Computed values

According to DFT (LDA), the (110) surface of diamond (C) (H-passivated thin film, t = 6.3 Å) has a calculated smallest direct gap of 3.050 eV. In experiments on bulk C (diamond, Fd-3m), the smallest direct gap is 7.4 eV (single crystal, 300 K, type IIa, optical). According to r2SCAN+rVV10, a substitutional N impurity at the O site (site 2 of 2) in layered MnLi2O3 (C2/m) (on 1 of 18 sublattice sites) (remark: doubtful: it includes the strain energy of another functional's geometry) has a substitution energy of 4.68 eV. At the DFT (PBE) level, rhombohedral Cs2HF (R-3m) shows a volume of 30.5 Å³/atom. According to HSE06@PBE, the (100) surface of MgZnO2 (Pmn21) (6.5 Å film) has a calculated band gap of 3.98 eV. In the lab, Mg0.5Zn0.5O (alloy) shows a band gap of 4.5 eV (film, metastable solid solution). At the PET-OMat-S+D3(BJ) (machine-learned potential) level, a substitutional Al impurity at the Ga site in trigonal GaIn3Se2S2 (P3m1) (doped at 1 in 4, biaxially strained by -3% in the (0001) plane) shows a substitution energy of -0.24 eV. According to PW91, a 2D form of Nb2PdSe5S (remark: doubtful: it includes the strain energy of another functional's geometry) has a formation energy of -0.73 eV/atom. According to DFT (LDA), orthorhombic ZrHfSrBaO6 (Pmmm) (remark: doubtful: it includes the strain energy of another functional's geometry) has an energy of mixing from Ba2HfZrO6 and Sr2HfZrO6 in the P4/mmm structure of 1.112 meV/atom. According to PET-OMat-S (machine-learned potential), dhcp Al has a volume of 16.4 Å³/atom. Experimentally, Al (Fm-3m) has a volume of 16.41 Å³/atom (diffraction). According to DFT (PBEsol), trigonal Al4CuNi (P3m1) has a density of states within about 0.4 eV of the Fermi level of 0.378 states/eV per atom. According to DFT (PBEsol), a (001)-oriented orthorhombic ReW2 surface (Fmmm) (13.3 Å thick film) has a density of states within about 0.2 eV of the Fermi level of 0.936 states/eV per atom. According to MEAM (force field), CoCu (P-3m1) has a bulk modulus of 177 GPa. According to DFT (LDA), a neutral Ga antisite on the Se site (site 5 of 6) in a sheet of GaIn5Se6 (36 atoms per supercell) (remark: doubtful) has a work function of 5.12 eV. According to DFT (LDA), a (100)-oriented orthorhombic ordered In0.5Al0.5N surface (Pna2_1) (11.4 Å thick film) has an ionization energy of 5.53 eV. According to SevenNet-l3i5 (machine-learned potential), tetragonal Ni2Fe (I4/mmm) has a lowest optical phonon at the zone centre (negative if imaginary) of 158.8 cm⁻¹. At the DFT (r2SCAN) level, a (11-20)-oriented hexagonal NbC surface (P6_3/mmc) (7.8 Å thick film) (remark: doubtful: it includes the strain energy of another functional's geometry) shows a surface energy of 3.23 J/m2. Measurements on NbC (Fm-3m) find a mean surface energy of 2.35 J/m². According to PBE0@PBE, a (11-20)-oriented trigonal ordered Al0.5Ga0.5N surface (P3m1) (4.7 Å thick film) has a calculated band gap of 3.57 eV. According to DFT (r2SCAN), orthorhombic ZnCd2MgS2O2 (Amm2) (remark: doubtful: it includes the strain energy of another functional's geometry) has a formation energy of -1.35 eV/atom. According to DFT (LDA), a neutral Ga-site vacancy (site 2 of 3) in trigonal ordered In0.25Ga0.75S (P3m1) (32-atom cell, chemical potentials of the pure elements) (remark: doubtful: it includes the strain energy of another functional's geometry) has a formation energy of 3.49 eV. According to DFT (PBEsol), the (110) surface of ZnCdO2 (P4/mmm) (6.8 Å film) has a work function of 4.72 eV. According to DFT (PBE), cubic SnNiCuAg (F-43m) has a lattice constant a of 6.269 Å, a density of 9.405 g/cm³, a mean distance to the nearest neighbour of 2.715 Å and a shortest distance between two atoms of 2.715 Å. At the MACE-MPA-0 (machine-learned potential) level, a neutral O interstitial in Ba3ZrTi2O9 (P-3m1) (30-atom cell, from the pure elements) shows a formation energy of 3.99 eV. At the DFT (PBEsol) level, monoclinic WTi (P2_1/m) shows a lattice constant a of 2.746 Å, a lattice constant b of 4.463 Å, a lattice constant c of 5.228 Å, a density of 12.22 g/cm³, a mean distance to the nearest neighbour of 2.695 Å and a β of the conventional cell of 100.7 °. According to RPBE, trigonal Pb3S2Se (P-3m1) (remark: doubtful) has a hole mass (harmonic mean over directions) of 0.106 m_e. At the hybrid DFT (HSE06) level, a (11-20)-oriented rhombohedral ordered LiCl0.6Br0.4 surface (R-3m) (7.2 Å thick film) shows a calculated band gap of 5.85 eV.